DFT results

When Nb2V2B3 [C2/m] is calculated with HSE06, the wavenumber of the lowest-lying optical phonon at the Brillouin zone centre (negative if imaginary) is 180.9 cm-1.
When CaLa2HfO6 [P-6m2] is calculated with rSCAN, the electron band mass is 0.78 m_0.
When Ga4AlP2As3 [Imm2] is calculated with HSE06, the calculated smallest direct gap is 2.041 eV and the median photon energy of the optical transitions is 5.162 eV.
We ran mBEEF on CsRbMg2Bi2 [P4mm] and found that its harmonic mean of the directional hole effective masses is 0.408 m_0.
When CoAg6Al [P4/mmm] is calculated with LDA (VWN), the average DOS within approximately ±0.4 eV of the Fermi level is 0.629 states/eV per atom and the largest local magnetic moment (spin contribution) is 1.595 μ_B.
We ran HSE06 on Fe2Si [P-3m1] (under uniaxial strain of +0.8% in the [0001] direction) and found that its average DOS within approximately ±0.2 eV of the Fermi level is 0.333 states/eV per atom, its spin polarisation of the electronic states near the Fermi level is -23.61 % and its largest local magnetic moment (spin contribution) is 2.983 μ_B.
When CTe2 [Pnma] is calculated with r2SCAN+D3(BJ), the electron band mass is 0.87 m_0.
When Ta6Al7 [R-3m] is calculated with PET-OMat-S (machine-learned potential), the B_0 is 153 GPa.
We ran MACE-MPA-0 (machine-learned potential) on Nb2FeZn [P4/mmm] and found that its enthalpy of formation is -0.02 eV/atom.
We ran r2SCAN+rVV10 on H4NiO2I2 [Pmna] (at 2.5 gigapascals) and found that its total magnetic moment per atom is 0.22 μB/atom.
We ran PBEsol on Zr2AuZn3 [R-3m] and found that its average DOS within approximately ±0.2 eV of the Fermi level is 1.262 states/eV per atom.
We ran r2SCAN+D3(BJ) on HfZrVTe6 [Cm] (spins alternating (001) planes) and found that its density ρ is 6.892 g/cm^3 and its nearest-neighbor distance averaged over all atoms is 2.820 Å.
When TiZn7 [R-3m] (in the MnZn7 lattice) is calculated with r²SCAN, the average DOS within approximately ±0.4 eV of the Fermi level is 0.501 states/eV per atom.
When Mg4SSe2Te [Aem2] is calculated with BLYP (remark: doubtful), the harmonic mean of the directional hole effective masses is 0.736 m_0.
We ran HSE06 on K2TlNbO4 [I-42m] and found that its density ρ is 4.423 g/cm^3, its nearest-neighbor distance averaged over all atoms is 2.187 Å, its lattice parameter a is 6.723 Å, its lattice parameter c is 7.300 Å and its mean distance between the potassium site and the 4 closest atoms is 2.642 Å.
When ScV2B6 [P6/mmm] is calculated with PBEsol, the B_0 is 261 GPa.
We ran r²SCAN on CePt2Zn3 [P6/mmm] and found that its atomic volume is 17.5 Å³/atom.
When Pb2HfTiO6 [P4/mmm] is calculated with HSE06, the calculated energy band gap is 2.85 eV.
When RbSnTe2 [I4/mcm] is calculated with r²SCAN, the average DOS within approximately ±0.2 eV of the Fermi level is 0.320 states/eV per atom.
We ran r²SCAN on Pt4Ag3Sn [I4/mmm] ((110) plane strained biaxially by +2.4%) and found that its lattice parameter a is 4.143 Å, its lattice parameter c is 15.78 Å, its density ρ is 15.01 g/cm^3, its nearest-neighbor distance averaged over all atoms is 2.834 Å, its minimum first-shell coordination distance d_min of Ag is 2.825 Å and its largest Ag–ligand distance in the first coordination shell is 2.997 Å.
When Li3VTe4 [P-43m] is calculated with r2SCAN+SOC, the electron band mass is 1.91 m_0.
Experimentally, La3NbO7 (Cmcm) has a = 11.176, b = 7.639, c = 7.761 Å (polycrystal, X-ray diffraction, on the paper's own axes). We ran HSE06 on La3NbO7 [Cmcm] and found that its lattice parameter a is 11.13 Å, its unit cell dimension b is 7.569 Å, its lattice parameter c is 7.764 Å, its density ρ is 6.313 g/cm^3, its nearest-neighbor distance averaged over all atoms is 2.150 Å and its minimum first-shell coordination distance d_min of O is 1.980 Å.
In experiments on MoO3 (orthorhombic alpha-MoO3, Pnma), the smallest direct gap is 3.2 eV (nanostructure, diffuse reflectance spectroscopy). When MoO3-II (under uniaxial strain of +3% in the [100] direction) is calculated with rev-vdW-DF2, the calculated smallest direct gap is 2.997 eV.
When TiRuRhAl [F-43m] is calculated with WC, the average DOS within approximately ±0.2 eV of the Fermi level is 0.073 states/eV per atom.